Simulation summary

| Compound | Symmetry | Case | Method | Result | experimental value |
|---|---|---|---|---|---|
| Ga2CuAgTe3S | Cm | biaxially strained by -1.5% in the (001) plane | HISS | computed band gap 1.03 eV | - |
| In6PAs4Sb | Pmm2 | - | PBEsol | shear modulus (Hill average) 25.30 GPa; Young's modulus (Hill average) 65.73 GPa; Poisson's ratio (Hill average) 0.299; Vickers hardness (empirical estimate) 3.820 GPa; longitudinal speed of sound in a polycrystal 4.009 km/s; transverse speed of sound in a polycrystal 2.147 km/s | - |
| B1 MgSe | - | biaxially strained by -1% in the (001) plane | PBEsol | volume 19.9 Å³ per atom | - |
| δ-Ni3Nb | - | biaxially strained by +0.8% in the (010) plane | r²SCAN+SOC | volume 12.2 Å³ per atom | unstrained Ni3Nb (Pmmn): volume = 12.44 Å³/atom (diffraction) |
| GaZn2CuTe4 | I-42m | biaxially strained by +1.6% in the (100) plane | PBEsol | energy relative to the unstrained cell 2.929 meV/atom; mean in-plane stress, positive in tension 1.056 GPa | - |
| Pt4RuIrSc6 | C2/m | - | PET-OMAD-S (machine-learned potential) | transverse speed of sound in a polycrystal 1.557 km/s; elastic Debye temperature 205.2 K | - |
| Zn2SrGe2 | C2/m | - | r²SCAN | lattice constant a 6.243 Å; lattice constant b 6.172 Å; lattice constant c 6.053 Å; density 5.971 g/cm³; mean distance to the nearest neighbour 2.693 Å; β of the conventional cell 119.9 ° | - |
| wurtzite SiC | - | - | LDA | volume 10.2 Å³ per atom | volume = 10.34 Å³/atom (diffraction) |
| YLa5Cl6 | Cm | - | rVV10 | formation energy -1.60 eV per atom | - |
| MnFeAgAl3 | I4/mmm | - | LDA | density of states within about 0.4 eV of the Fermi level 0.768 states/eV per atom; spin polarisation near the Fermi level -55.09 %; largest spin moment on one atom 1.592 μB | - |
| alpha-GeTe | - | +1.8% shear, axes [11-20] and [1-100] | LDA | energy relative to the unstrained cell 1.169 meV/atom; shear stress 0.799 GPa | - |
| Ni2LaAs2 | P-3m1 | - | r²SCAN+SOC | volume 18.9 Å³ per atom | - |
| Sc2PSe | P4/mmm | - | PBEsol | elastic constant C13 28.43 GPa; elastic constant C33 246.1 GPa; elastic constant C44 46.58 GPa; Poisson's ratio (Hill average) 0.235; longitudinal speed of sound in a polycrystal 6.487 km/s; transverse speed of sound in a polycrystal 3.817 km/s | - |
| HgCa2O3 | R-3m | - | PET-OMat-S+D3(BJ) (machine-learned potential) | shear modulus (Hill average) 41.83 GPa; Young's modulus (Hill average) 108.1 GPa; elastic constant C11 134.7 GPa; elastic constant C12 49.01 GPa; elastic constant C13 43.83 GPa; elastic constant C33 265.1 GPa | - |
| RuFrF6 | R-3 | - | PBEsol | elastic constant C44 2.80 GPa; Poisson's ratio (Hill average) 0.247; longitudinal speed of sound in a polycrystal 1.778 km/s; transverse speed of sound in a polycrystal 1.030 km/s; elastic Debye temperature 127.5 K | - |
| A15 V3Sb | - | - | r²SCAN | density of states within about 0.2 eV of the Fermi level 0.525 states/eV per atom | - |
| RbBC | P6_3/mmc | - | PBEsol | elastic constant C33 244.7 GPa; elastic constant C44 48.83 GPa; Poisson's ratio (Hill average) 0.187; longitudinal speed of sound in a polycrystal 7.228 km/s; transverse speed of sound in a polycrystal 4.485 km/s; elastic Debye temperature 634.8 K | - |
| CrV5 | P4/mmm | - | PBEsol | density of states within about 0.2 eV of the Fermi level 1.484 states/eV per atom | - |
| GaAlAsSb | Pmm2 | -0.8% biaxial strain in the (001) plane | rSCAN | computed band gap 0.42 eV | - |
| Sn2LiNa3O6 | P1 | - | r²SCAN | highest zone-centre vibration of the computed cell 693.6 cm⁻¹ | - |
| AlGaIn2P3Sb | Cm | - | WC | computed band gap 0.22 eV | - |
| Ni2TiSi | Fm-3m | - | r²SCAN | formation energy -0.64 eV per atom | - |
| Cu2NbTaLa | I-4m2 | keeping the LaTaNbIr2 lattice | PBEsol | computed band gap 0.00 eV | - |
| ZnNa2SiTe4 | I-4 | - | PBEsol | mean electronic relative permittivity 6.845; long-wavelength refractive index (mean over directions) 2.616 | - |